Calculated properties

crystal  space group  functional  result  expt.
TiGeO₄  I4̄m2, No. 119  HSE06  calculated min. direct gap 4.34 eV; calculated band gap including spin-orbit coupling 4.12 eV; density 4.69 g/cm³; decomposition energy (negative if stable) 51 meV/atom  -
BaMgNi2O6  R-3  HSE06  calculated min. direct gap 3.25 eV  -
silver tantalum niobium oxide (Ag₂TaNbO₆)  R3, No. 146  HSE06  calculated min. direct gap 3.39 eV  -
1T-lithium vanadium disulfide  -  HSE06  calculated min. direct gap 1.51 eV  -
calcium zinc antimonide (CaZn₂Sb₂)  P3̄m1, No. 164  HSE06  calculated min. direct gap 0.51 eV  band gap 0.26 eV (polycrystal, thermal gap from the Seebeck maximum)
silver magnesium gallium sulfide (AgMg₂GaS₄)  I4̄2m, No. 121  HSE06  calculated min. direct gap 3.33 eV; calculated band gap including spin-orbit coupling 3.25 eV  -
Cu9Cd3SnSb3Se12S  R3  HSE06  calculated min. direct gap 1.90 eV; density 5.78 g/cm³; decomposition energy (negative if stable) 11 meV/atom  -
SnSeS  R3m, No. 160  HSE06+D3  calculated min. direct gap 1.55 eV; density 5.39 g/cm³; decomposition energy (negative if stable) 21 meV/atom  -
Ir2SiS3  P21  HSE06  calculated min. direct gap 1.55 eV; calculated band gap including spin-orbit coupling 0.37 eV; density 9.28 g/cm³; decomposition energy (negative if stable) 14 meV/atom  -
Zn₆As₂Se₃  I4̄m2, No. 119  HSE06  calculated min. direct gap 1.05 eV  -
aluminum rhodium oxide (AlRhO₃)  R3c, No. 161  HSE06  calculated min. direct gap 3.74 eV; calculated band gap including spin-orbit coupling 3.59 eV; density 6.25 g/cm³; decomposition energy (negative if stable) 45 meV/atom  -
YScSiO₅  C2/c, No. 15  HSE06  calculated min. direct gap 6.59 eV; density 4.04 g/cm³; decomposition energy (negative if stable) 3 meV/atom  -
rubidium tin oxide (Rb₂Sn₂O₃)  P4₂/nnm, No. 134  r²SCAN  calculated min. direct gap 1.75 eV  -
MgGa₄Al₇Nb₃O₂₄  Cm, No. 8  HSE06  calculated min. direct gap 2.12 eV  -
gallium vanadium oxide (Ga₄V₂O₉)  P3̄c1, No. 165  r2SCAN+U  calculated min. direct gap 1.03 eV  -
WAsS₂  P3, No. 143  HSE06  calculated min. direct gap 2.00 eV  -